At the r2SCAN+SOC level, SrZrAu2 in P4/mmm shows a volume of 23 Å³/atom.
At the rVV10 level, ScMnAsO in P4/nmm shows a volume of 15 Å³/atom.
According to DFT (r2SCAN), LaAuCdGe2 in I-4m2 has a volume of 22 Å³/atom.
According to hybrid DFT (HSE06), PdIn2 in I4/mcm has a volume of 21 Å³/atom.
At the DFT-PBEsol level, monoclinic MgZnPbSnS$_{4}$ in No. 10 shows a volume of 21 Å³/atom.
At the rVV10 level, monoclinic PbZnTe$_{2}$ in No. 8 shows a volume of 36 Å³/atom.
According to MACE-MPA-0 (machine-learned potential), Au2ZnGeS4 in I-42m has a volume of 22 Å³/atom.
At the DFT (r2SCAN) level, NaIrS2 in R-3m shows a volume of 18 Å³/atom.
At the DFT (r2SCAN) level, monoclinic KNaTl$_{2}$I$_{4}$ in No. 10 (+3% uniaxial deformation along [100]) shows a volume of 42 Å³/atom.
At the hybrid DFT (HSE06) level, orthorhombic Hf$_{2}$ZrRu$_{3}$Fe$_{3}$Si$_{3}$ in No. 44 shows a volume of 14 Å³/atom.
According to DFT-PBEsol, tetragonal PdAu$_{3}$ in No. 139 has a volume of 16 Å³/atom.
At the HISS level, orthorhombic La$_{4}$Cu$_{3}$Ge in No. 25 (+1.6% biaxial strain parallel to (001)) shows a volume of 27 Å³/atom.
According to DFT (LDA), Ag2ZnSiS4 in Pc (+3% biaxial strain in the (010) plane) has a volume of 20 Å³/atom.
According to SOGGA11, tetragonal RuPdAs in No. 129 has a volume of 16 Å³/atom.
According to PET-MAD-S 1.6 (machine-learned potential), CsCl-type PdAl (-1.2% biaxial strain parallel to (001)) has a volume of 14 Å³/atom.
At the HSE06+D3(BJ) level, monoclinic ordered TiTe$_{2.5}$Se$_{0.5}$ in No. 6 shows a volume of 24 Å³/atom.
According to DFT (r2SCAN), AgHg2AlTe4 in I-42m (at 1.5 GPa) has a volume of 32 Å³/atom.
At the MS2 level, LiTiRhGe in F-43m shows a volume of 14 Å³/atom.
According to HSE12, In2Ga2N3Sb in R3m has a volume of 17 Å³/atom.
According to GFN1-xTB (tight binding), InAl3PAs3 in Pmm2 (-3% uniaxial strain along [010]) has a volume of 23 Å³/atom.
Experiment gives unstrained FeSi2 (P4/mmm) a volume of 12.47 Å³/atom (diffraction). According to hybrid DFT (HSE06), linzhiite (iron disilicide) (-1.6% biaxial strain parallel to (001)) has a volume of 12 Å³/atom.
According to r2SCAN+rVV10, Sn3TeSe8 in R-3m has a volume of 27 Å³/atom.
According to PET-MAD-S 1.6 (machine-learned potential), monoclinic ordered Mg$_{0.6}$Cd$_{0.4}$ in No. 12 has a volume of 22 Å³/atom.
According to hybrid DFT (HSE06), orthorhombic Ta$_{6}$MoRh in No. 65 has a volume of 17 Å³/atom.